Ag2Se3STa2O14 [Pm] was studied in rev-vdW-DF2, where its volume per atom equals 14 Å³ per atom. Within r2SCAN, YPdNiIn [F-43m] is found to have a volume per atom of 18 Å³ per atom. Mg3Y2Au2 [Cmmm] was studied in HISS+SOC, where its volume per atom equals 24 Å³ per atom. Ru2AgCu3 [Amm2] was studied in LDA, where its volume per atom equals 13 Å³ per atom. Mg3Zn3B2N6 [I4mm] was studied in MACE-MPA-0 (machine-learned potential), where its volume per atom equals 11 Å³ per atom. Within r2SCAN, Zn3Cd3Sn5GeAs12 [P1] is found to have a volume per atom of 26 Å³ per atom. Ta3Nb5Si6 [Amm2] was studied in SevenNet-l3i5 (machine-learned potential), where its volume per atom equals 16 Å³ per atom. Within r2SCAN+D3(BJ)-ATM, Ti2Rh [I4/mmm] is found to have a volume per atom of 15 Å³ per atom. MgTiN2 [Pnma] was studied in HSE06, where its volume per atom equals 11 Å³ per atom. CoNiSi2 [P21] was studied in PBEsol, where its volume per atom equals 11 Å³ per atom. Na5InO4 [Pmmn] was studied in HSE06, where its volume per atom equals 15 Å³ per atom. Within MACE-MPA-0 (machine-learned potential), Sc4CuAg5 [Cmmm] is found to have a volume per atom of 19 Å³ per atom. YBi2Cu3O6 [C2/m] was studied in SevenNet-0+D3(BJ) (machine-learned potential), where its volume per atom equals 17 Å³ per atom. K2LiAgSe2 [P-4m2] was studied in PBEsol, where its volume per atom equals 25 Å³ per atom. Hf4FeZn [P4/mmm] was studied in r2SCAN (remark: doubtful: a missing or small moment may come from starting with too little spin, or none), where its volume per atom equals 18 Å³ per atom. Within SevenNet-0 (machine-learned potential), orthorhombic silver thiogallate is found to have a volume per atom of 22 Å³ per atom. In the lab, AgGaS2 (I-42d) shows a volume of 21.30 Å³/atom (diffraction).